Computed values

Within SCAN+rVV10, SnBiTe3 (R-3) is found to have an E_f of -0.11 eV/atom.
Within OFR2, TiCu2Ga (P4/mmm) is found to have an E_f of -0.16 eV/atom.
Within TM, ScSI (R-3m) (remark: doubtful: it includes the strain energy of another functional's geometry) is found to have an E_f of -1.74 eV/atom.
Within r2SCAN, Rb2CdF2Cl2 (I4/mmm) is found to have an E_f of -2.38 eV/atom.
Experiment gives Y2S3 (P21/m) a formation enthalpy of -1180 kJ/mol, or -2.446 eV/atom (298 K). Y2S3 (yttrium sulfide) (C2/m) was studied in WC (remark: doubtful: it includes the strain energy of another functional's geometry), where its E_f equals -2.14 eV/atom.
Ca2AuMg (P4/mmm) was studied in OFR2, where its E_f equals -0.35 eV/atom.
NbAuIn2 (P4/mmm) was studied in r²SCAN+SOC, where its E_f equals -0.15 eV/atom.
Within SCAN+rVV10, InScAlN3 (C2/m) (remark: doubtful: it includes the strain energy of another functional's geometry) is found to have an E_f of -1.14 eV/atom.
Within MACE-MPA-0 (machine-learned potential), Ni2Fe3 (Immm) is found to have an E_f of 0.01 eV/atom.
Pt10SnGe (P-1) was studied in vdW-DF3-opt2, where its E_f equals -0.15 eV/atom.
Li2SrSnTe2Se2 (Fmm2) was studied in r²SCAN+D3(BJ)-ATM (remark: doubtful: it includes the strain energy of another functional's geometry), where its E_f equals -1.16 eV/atom.
Re2Se3Te (P-6m2) was studied in rVV10, where its E_f equals 0.07 eV/atom.
Mg2Cd5S7 (R3m) was studied in MACE-MPA-0+D3(BJ) (machine-learned potential), where its E_f equals -0.91 eV/atom.
Within SG4, LiYTe2 (P-3m1) is found to have an E_f of -1.29 eV/atom.
V2CSi (Pmn21) was studied in MACE-MPA-0 (machine-learned potential), where its E_f equals -0.35 eV/atom.
LaGaSeS (Pm) was studied in TM, where its E_f equals -1.50 eV/atom.
HPbOI (C2/m) was studied in optPBE-vdW, where its E_f equals -1.13 eV/atom.
Experiment gives IrGe (Pnma) a formation enthalpy of -66.2 kJ/mol (by direct synthesis calorimetry). Within HSE06, IrGe (Pnma) (remark: doubtful: it includes the strain energy of another functional's geometry) is found to have an E_f of -0.46 eV/atom.
Within r²SCAN+D4, Ca2AgInTe4 (I-42m) is found to have an E_f of -0.94 eV/atom.
B7P2As3Sb2 (R3m) was studied in r2SCAN, where its E_f equals 0.01 eV/atom.
CoNi2Si3P6 (C2) was studied in HSE06, where its E_f equals -0.20 eV/atom.
Y6AlGaSe4 (C2/m) was studied in PBEsol, where its E_f equals -1.43 eV/atom.
Within PBEsol, MgPd3Au2 (P-3m1) is found to have an E_f of -0.37 eV/atom.
IrSbAs (P21/c) was studied in optB88-vdW (remark: doubtful: it includes the strain energy of another functional's geometry), where its E_f equals -0.30 eV/atom.
Mg2RuInGa2 (C2/m) was studied in PBEsol, where its E_f equals -0.19 eV/atom.
BaAg2As4 (Fddd) was studied in MS1 (remark: doubtful: it includes the strain energy of another functional's geometry), where its E_f equals -0.30 eV/atom.
Within PET-OMAD-S (machine-learned potential), CuAl2-type In2Cu is found to have an E_f of -0.01 eV/atom.
Mo3VSi4 (Pmmm) was studied in r2SCAN, where its E_f equals -0.08 eV/atom.
Within HSE06+D3(BJ), Hg4TeSe3 (Pm) is found to have an E_f of -0.22 eV/atom.
Within HSE06, cubic magnesium hexafluorozirconate is found to have an E_f of -3.89 eV/atom.
Within rVV10, Ta2AgF12 (P-1) is found to have an E_f of -2.90 eV/atom.
In2Ga3As5 (I-4m2) was studied in r²SCAN+SOC (remark: doubtful: it includes the strain energy of another functional's geometry), where its E_f equals -0.41 eV/atom.